{"formula": "MgZn2Se3", "sg": "P3m1", "xc": "PBE", "theoretical lowest direct bandgap [eV]": 1.411}
{"formula": "BaAl2ZrO6", "sg": "R32", "xc": "PBE", "theoretical lowest direct bandgap [eV]": 3.109}
{"formula": "Al4TeSSe2", "case": "2D slab", "xc": "PBEsol", "theoretical lowest direct bandgap [eV]": 1.413}
{"formula": "PbSi5N8", "sg": "I-4", "xc": "PBE0@PBE", "theoretical lowest direct bandgap [eV]": 4.271}
{"formula": "ZnSnAl4O8", "sg": "C2/m", "case": "+1.5% biaxial strain in the (001) plane, other dimensions held", "xc": "PBEsol", "theoretical lowest direct bandgap [eV]": 1.281}
{"formula": "RbLuSeTe", "sg": "Pmm2", "xc": "TPSS", "theoretical lowest direct bandgap [eV]": 1.992}
{"formula": "Ta2O5", "sg": "Cm", "xc": "TPSS", "theoretical lowest direct bandgap [eV]": 3.362, "measured": "Ta2O5 (Amm2): band gap = 4.0 eV (powder, diffuse reflectance)"}
{"formula": "Ca3AsSb", "sg": "Pm-3m", "case": "+2.4% uniaxial strain along [110]", "xc": "GW (G0W0@PBE)", "theoretical lowest direct bandgap [eV]": 0.853}
{"formula": "orthorhombic SiSe2", "case": "+0.5% biaxial strain in the (100) plane", "xc": "HSE06@PBE", "theoretical lowest direct bandgap [eV]": 2.895}
{"formula": "MnTe", "sg": "P6_3/mmc", "case": "-1.5% biaxial strain in the (0001) plane", "xc": "PBE", "theoretical lowest direct bandgap [eV]": 0.655, "measured": "unstrained MnTe (NiAs type, P63/mmc): smallest direct gap = 1.3 eV (approximate)"}
{"formula": "ScY2Al2N5", "sg": "C2/m", "xc": "LDA", "theoretical lowest direct bandgap [eV]": 1.353}
{"formula": "Al2TeSe", "sg": "R3m", "xc": "HSE06", "theoretical lowest direct bandgap [eV]": 1.885}
{"formula": "MgCd2ZnSe4", "sg": "I-4", "xc": "PBE", "theoretical lowest direct bandgap [eV]": 1.116}
{"formula": "Zn2NCl", "sg": "P3m1", "xc": "MS2", "theoretical lowest direct bandgap [eV]": 0.157, "measured": "Zn2NCl (Pna21): band gap = 3.21 eV"}
{"formula": "As4Se4BrClI2", "case": "2D slab, +2.25% uniaxial strain along a shortest lattice vector, other dimensions held", "xc": "HSEsol", "theoretical lowest direct bandgap [eV]": 2.002}
{"formula": "ordered Sc0.5In0.5N", "sg": "C2/m", "case": "+0.8% biaxial strain in the (001) plane", "xc": "PBE", "theoretical lowest direct bandgap [eV]": 1.385}
{"formula": "double perovskite MgPb2TeO6", "sg": "Fm-3m", "case": "-0.75% biaxial strain in the (001) plane", "xc": "PBEsol", "theoretical lowest direct bandgap [eV]": 2.615}
{"formula": "Li2S", "sg": "Fm-3m", "case": "on the lattice of Li2Se", "xc": "PBE", "theoretical lowest direct bandgap [eV]": 3.644}
{"formula": "CaF2", "sg": "Fm-3m", "case": "-2.4% biaxial strain in the (001) plane", "xc": "LDA", "theoretical lowest direct bandgap [eV]": 7.395, "measured": "unstrained CaF2 (Fm-3m): smallest direct gap = 12.1 eV (far-UV reflectance)"}
{"formula": "GeSc2SeTe3", "sg": "Imm2", "case": "at 3 GPa", "xc": "HSE03", "theoretical lowest direct bandgap [eV]": 0.714}
{"formula": "ordered W0.5Mo0.5O3", "sg": "Imma", "case": "-0.5% biaxial strain in the (100) plane", "xc": "PBEsol", "theoretical lowest direct bandgap [eV]": 0.191}
{"formula": "GaAlN2", "sg": "P3m1", "case": "+1% biaxial strain in the (0001) plane, other dimensions held", "xc": "HSE06@PBE", "theoretical lowest direct bandgap [eV]": 3.965}
{"formula": "TlNaCl2", "sg": "P4/mmm", "xc": "HSE06@PBE", "theoretical lowest direct bandgap [eV]": 4.158}
{"formula": "ScAl3N4", "sg": "P3m1", "xc": "AM05", "theoretical lowest direct bandgap [eV]": 3.046}